According to GGA-PBEsol, SrAl2PbO6 (R32) has a calculated band gap of 0.00 eV. According to GGA-PBE, KMgP (P4/nmm) (-1.5% biaxial strain in the (110) plane) has a calculated band gap of 1.63 eV. According to GFN1-xTB (tight binding), ZrSi₂N₄ (R3m) (remark: doubtful: it relaxed to a cell whose proportions differ from the given one's by over 8%) has a calculated band gap of 1.22 eV. According to GW (G0W0@PBEsol), magnesium titanate (P4mm) has a calculated band gap of 4.57 eV. In the lab, MgTiO3 (R-3) shows a band gap of 3.7 eV (298 K). At the SCAN level, BeGeCTe (I2₁2₁2₁) shows a calculated band gap of 0.00 eV. At the GGA-PBE level, MgZn₄O₅ (R3̄m) (+3.38% shear strain between [0001] and [11-20]) (remark: doubtful) shows a calculated band gap of 1.16 eV. In experiments on Zn0.8Mg0.2O (alloy, wurtzite, P63mc), the optical gap is 3.75 eV (film, 300 K, nominal composition, Mg fraction 0.1725 by EDX, Tauc plot of absorption). According to GLLB-SC, CuInCl₄ (P2/m) (at 8 GPa) has a calculated band gap of 2.84 eV. At the GGA-PBE level, Pt₂PdNiGe₄ (Pm) shows a calculated band gap of 0.00 eV. According to GGA-PBEsol, ZrMnSi (Pnma) (spins ferromagnetic) has a calculated band gap of 0.00 eV. At the HSE level, La₂ScAlO₆ (C2/m) (+1.5% biaxial strain in the (100) plane) shows a calculated band gap of 5.28 eV. At the PBE0 level, tungsten disulfide (P6₃/mmc) (-3% biaxial strain in the (0001) plane, other dimensions held) shows a calculated band gap of 2.09 eV. Measurements on unstrained WS2 (2H, P63/mmc) find a band gap of 1.35 eV. At the PBEsol0 level, ScInO₃ (R3̄) shows a calculated band gap of 5.50 eV. At the HSE06@PBE level, HfZrGeSiO₈ (I4̄) (-0.8% biaxial strain in the (001) plane) shows a calculated band gap of 6.20 eV. At the rSCAN level, CsCl-type rubidium bromide (Pm3̄m) shows a calculated band gap of 4.78 eV. As measured, RbBr (Fm-3m) has an optical gap of 6.6 eV (lowest absorption peak). According to GW (G0W0@PBE), cristobalite-type boron phosphate has a calculated band gap of 10.44 eV. According to GGA-PBE, beta-Si3N4 (P63/m) (-1% biaxial strain in the (0001) plane) has a calculated band gap of 4.07 eV. In the lab, unstrained Si3N4 (amorphous) shows a band gap of 5.0 eV (stoichiometric). At the r²SCAN+rVV10 level, ZrTe5 (Cmcm) shows a calculated band gap of 0.00 eV. Experimentally, ZrTe5 (Cmcm) has a band gap of 0.01 eV (orthorhombic Cmcm, single crystal, 2 K, magneto-optical transmission). According to RPBE, LiNbO3 (C2/m) has a calculated band gap of 3.59 eV. In experiments on LiNbO3 (R3c), the band gap is 4.0 eV (approximate). According to TPSS, Sr2Hf2O5Te (I422) (at 2 GPa) has a calculated band gap of 1.84 eV. According to HSE06@PBE, CsLiClBr (R3m) (at 1 GPa) has a calculated band gap of 5.36 eV. According to GGA-PBEsol, a sheet of PbO has a calculated band gap of 2.65 eV. At the DFT-LDA level, In₂B₃N₄P (R3m) shows a calculated band gap of 0.00 eV. At the PBE+D3(BJ) level, Na₄SiGeO₆ (Cm) (at 9 GPa) shows a calculated band gap of 3.72 eV. According to revTPSS, Ru2SnSi (P-6m2) (on the lattice of Fe2SnSi) has a calculated band gap of 0.00 eV.